crystal, symmetry, system, theory, remark, E_f [eV atom⁻¹], lab value
LiCdH2, P4/mmm, -, DFT-PBEsol, -, 0.05, -
ZrVMoSi6, P2, -, MACE-MPA-0 (machine-learned potential), -, -0.43, -
InAlO3, Pm-3m, -, DFT-PBEsol, -, -1.88, -
MgH2, Pnma, -, DFT (LDA), doubtful: it includes the strain energy of another functional's geometry, -0.26, "MgH2 (P42/mnm): formation enthalpy = -74.7 kJ/mol (from hydrogen absorption/desorption, DSC and Sieverts)"
PbFe2HfO6, R32, -, DFT-PBE, not the ground state, -1.65, -
LaPtSi, I41md, -, MACE-MPA-0 (machine-learned potential), -, -1.16, -
NaLiBa2Sb2, P-62m, -, PET-OMat-S (machine-learned potential), -, -0.87, -
Nb2AsP, Cm, -, PET-OMAD-S (machine-learned potential), -, -0.92, -
Rb2Mn2Sb2O7, Imm2, -, PBE+U, -, -1.79, -
Al4Nb3C6, R-3m, -, PET-OMat-S (machine-learned potential), -, -0.27, -
BaSrZrTiO6, F-43m, -, DFT-PBEsol, -, -3.30, -
SiSe2, Ibam, -, r²SCAN+D3(BJ), doubtful: it includes the strain energy of another functional's geometry, -0.48, "formation enthalpy = -180 kJ/mol, or -0.61 eV/atom (298 K, thermochemical tables)"
YGaAl2O6, R32, "R32 ordering, 0% unlike pairs", MACE-MPA-0 (machine-learned potential), -, -2.91, -
ZnSnO2, P4mm, -, DFT (LDA), -, -1.42, -
AuIn3, Immm, -, MACE-MPA-0 (machine-learned potential), -, -0.07, -
MgPbS2, Pmmn, -, PBE+D3(BJ), doubtful: it includes the strain energy of another functional's geometry, -1.06, -
ZrCoBi, F-43m, -, DFT-PBE, -, -0.46, -
δ-WN, P-6m2, -, rSCAN, doubtful: it includes the strain energy of another functional's geometry, -0.19, "formation enthalpy = -24.5 kJ/mol (δ, WC-type, 298 K)"
CoPO4, P3121, -, DFT-r2SCAN, doubtful: it includes the strain energy of another functional's geometry, -1.83, -
ScPb2NbO6, P4/mmm, -, DFT-PBEsol, -, -2.32, -
LiCaAuAl, F-43m, -, DFT-PBE, -, -0.40, -
D022 TiAl3, -, -, DFT-r2SCAN, -, -0.44, "formation enthalpy = -146.4 kJ/mol, or -0.3793 eV/atom (DO22, 298 K)"
Ba3SrZr2Sn2O12, I4mm, -, DFT-PBEsol, -, -2.84, -
ScNiAs, F-43m, -, DFT-PBEsol, -, -1.03, -